Simulation summary

As measured, unstrained Mg2SiO4 (forsterite, olivine, Pnma) has a band gap of 8.8 eV (approximate). Calculations on Mg2SiO4 in P-3m1 (+1.5% biaxial strain in the (0001) plane) with DSH yield a calculated band gap of 8.66 eV.
With DFT-HSE06, we obtain for Al2 Cd2 S6 Zn1 in P1 a calculated band gap of 3.28 eV.
Calculations on In2Al3As5 in I-4m2 with DFT-r2SCAN yield a calculated band gap of 1.41 eV.
Calculations on As1 Ge2 Li2 P1 in Pm with DFT-HSE06 yield a calculated band gap of 0.54 eV.
With MS-B86bl, we obtain for Au1 Pb1 Sb1 in F-43m a calculated band gap of 0.00 eV.
Calculations on Br6 Cs1 Li4 Rb1 in C2/m with DD-RSH-CAM yield a calculated band gap of 7.21 eV.
Experimentally, Pt1 Te1 (orthorhombic) has a band gap of 0 eV (a metal, no gap). Calculations on Pt1 Te1 in P6₃/mmc with DFT-PBEsol yield a calculated band gap of 0.00 eV.
Calculations on Rb3BrI2 in P-3m1 (on the lattice of K3BrI2) with DFT-PBEsol yield a calculated band gap of 3.99 eV.
Calculations on Mn5 Si1 in Cmmm with PBEsol+DMFT yield a calculated band gap of 0.00 eV.
Calculations on Al1 Br1 S1 in C2/m with rev-vdW-DF2 yield a calculated band gap of 3.12 eV.
Calculations on Ag2 Y3 in Cmmm with DFT-HSE06 yield a calculated band gap of 0.00 eV.
Calculations on SrRuTeO6 in P312 (-2.4% uniaxial strain along [0001], other dimensions held) with DFT-HSE06 yield a calculated band gap of 1.89 eV.
In the lab, CdSiP2 (I-42d) shows a band gap of 2.2 eV (chalcopyrite, 298 K). With DFT-PBEsol, we obtain for CdSiP2 in I-42d a calculated band gap of 1.25 eV.
Calculations on Mn2 Sn1 in I4/mmm with PBEsol+SOC yield a calculated band gap of 0.00 eV.
Measurements on unstrained CoPt (phase not stated) find a band gap of 0 eV (metallic, no gap). With r²SCAN+SOC, we obtain for fct CoPt (+2.4% axial strain along [110] at fixed cross-section) a calculated band gap of 0.00 eV.
Calculations on Al3 Ga1 N3 Sb1 in P3m1 with HISS+SOC yield a calculated band gap of 0.00 eV.
Calculations on RbMg4Sb3 in P4/mmm (at 2 GPa) with DFT-HSE06 yield a calculated band gap of 1.14 eV.
In the lab, AlPO4 (phase not stated) shows an optical gap of 8.1 eV. Calculations on cristobalite-type aluminum orthophosphate in I-4 with DFT-HSE06 yield a calculated band gap of 7.53 eV.
Experiment gives Bi1 Cs1 S2 (γ) a band gap of 1.1 eV. With GW (G0W0@HSE06), we obtain for Bi1 Cs1 S2 in R3m a calculated band gap of 2.17 eV.
In the lab, Sb2S3 (antimonite, Pnma) shows a band gap of 1.7 eV. Calculations on antimony(III) sulfide in Fdd2 with TPSS yield a calculated band gap of 1.34 eV.
Experimentally, BaAl2O4 (P63) has an optical gap of 6.5 eV (roughly, at 10 K, by ultraviolet excitation spectroscopy, on a powder). Calculations on barium monoaluminate in C2 (under uniaxial strain of -1.2% in the [001] direction) with DFT-HSE06 yield a calculated band gap of 5.75 eV.
With CAM-B3LYP, we obtain for Al1 Ga1 S4 Sr1 in P4/nbm a calculated band gap of 6.62 eV.
When unstrained SnO2 (rutile, P42/mnm) is measured, the band gap is 3.7 eV (0 K). Calculations on rutile stannic oxide (under uniaxial strain of +2.4% in the [100] direction) with DFT-PBEsol yield a calculated band gap of 0.91 eV.
In experiments on CaIn2O4 (Pnma), the band gap is 3.2 eV (powder, approximate, RuO2-loaded photocatalyst). Calculations on calcium indate in Cmcm with GW (G0W0@r²SCAN) yield a calculated band gap of 3.27 eV.